Simulation summary

Compound; Symmetry; System; Method; Remark; Result; measured
Ir3 Li3 Si2 Sn1 Ti3; No. 44; +2.25% equibiaxial strain in (100), other strain components zero; r²SCAN; -; theoretical band gap 1.18 eV; -
Ge1 Si7; No. 115; (001) biaxial strain, ε = +4.5%; r²SCAN; without LO-TO splitting; highest optical phonon frequency at Γ 474 cm-1; -
S5 Se2 Sn3 Ta1 Te1; No. 6; -; r2SCAN+rVV10; -; "average distance d_avg from Se to the 3 nearest atoms 2.688 angstrom; average distance d_avg from Te to the 3 nearest atoms 2.893 angstrom"; -
cesium potassium sodium telluride (CsKNa2Te2); No. 99; (110) biaxial strain, ε = +1.2%; rSCAN; -; theoretical lowest direct band-gap energy E_dir 2.360 eV; -
lithium strontium antimonide (LiSrSb); No. 129; -; PET-MAD-S 1.6 (machine-learned potential); -; "VRH shear modulus G 27.56 GPa; VRH Young's modulus 65.62 GPa; single-crystal elastic constant C11 74.85 GPa; single-crystal elastic constant C12 15.56 GPa; single-crystal elastic constant C13 23.47 GPa; single-crystal elastic constant C33 47.47 GPa"; -
chalcopyrite GaAlN2; -; -; RPA@r2SCAN; -; total energy with respect to the P-4m2 structure -2.84 meV per atom; -
molybdenum trioxide; No. 130; -; r²SCAN; -; highest Gamma-point phonon wavenumber of the calculated cell 1033 cm-1; -
copper niobium oxide (CuNbO3); No. 12; -; DD-RSH-CAM; -; theoretical lowest direct band-gap energy E_dir 3.111 eV; smallest direct gap = 2.09 eV (powder, diffuse reflectance)
Sc-Rh-Zn compound ScRhZn4; No. 216; +2.4% uniaxial strain parallel to [001]; r²SCAN; -; "volumetric mass density 7.796 g cm⁻³; mean NN distance 2.590 angstrom; minimum first-shell distance around Sc 2.906 angstrom; distance from scandium to the furthest atom in its first coordination sphere 3.049 angstrom; mean ε_trans -0.504 %"; -
Ta-Ru-Cu compound Ta3Ru4Cu; No. 47; -; rev-vdW-DF2; -; theoretical band gap 0.00 eV; -
magnesium orthosilicate; No. 36; -; r²SCAN; -; "a 2.764 angstrom; cell parameter along the b axis 9.376 angstrom; lattice parameter c 9.365 angstrom; volumetric mass density 3.850 g cm⁻³; mean NN distance 1.846 angstrom; minimum first-shell distance around Mg 1.995 angstrom"; Mg2SiO4 (forsterite, Pnma): density = 3.2 g/cm³
W-Mo compound W3Mo; No. 225; -; MACE-MPA-0 (machine-learned potential); -; V/N 15.9 Å³/atom; -
Al2 Ga2 P7 Sb3; No. 44; -; SevenNet-0 (machine-learned potential); without LO-TO splitting; highest optical phonon frequency at Γ 377 cm-1; -
Mg2Cu2AsP; Imma; -; PBEsol; -; "polycrystalline longitudinal sound velocity 5.373 km s⁻¹; transverse sound velocity vt of the polycrystalline aggregate 2.840 km s⁻¹; elastic-constant Debye temperature TD 378.9 K"; -
ScKSe2; R3m; -; HISS; -; theoretical band gap 2.97 eV; -
Br1 Ca2 Cu1 O2; No. 166; -; MGGAC; -; theoretical band gap 3.03 eV; -
Sb2 Te1 Y3; No. 164; -; HSE06; -; E_f -1.50 eV per atom; -
2H-tin disulfide; No. 164; -; r2SCAN+D3(BJ); -; "a 3.658 angstrom; lattice parameter c 5.945 angstrom; volumetric mass density 4.406 g cm⁻³; mean NN distance 2.569 angstrom; minimum first-shell distance around Sn 2.569 angstrom; distance from tin to the furthest atom in its first coordination sphere 2.569 angstrom"; a = 3.649, c = 5.902 Å (CdI2 type, single crystal, X-ray diffraction), density = 4.51 g/cm³ (hexagonal)
vanadium palladium nitride (V2PdN); No. 194; at the lattice parameters of Ti2PdN; PBEsol; -; theoretical band gap 0.00 eV; -
Au-In compound Au2In; No. 140; -; HSEsol; -; theoretical band gap 0.00 eV; -
francium cesium potassium bromide (Fr2CsK3Br6); No. 12; -; HSEsol+SOC; -; theoretical band gap 4.89 eV; -
scandium rhodium boride (ScRh3B2); No. 191; -; PBEsol+SOC; -; density of electronic states g(E) within roughly 0.2 eV on either side of the Fermi level 0.467 states/eV per atom; -
KNa2POS3; Cm; at 1.5 GPa; PBEsol; doubtful: it relaxed to a cell whose proportions differ from the given one's by over 8%; static dielectric constant 8.9; -
Au2 S4 Si1 Zn1; No. 82; -; LC-ωPBE; -; theoretical lowest direct band-gap energy E_dir 6.845 eV; -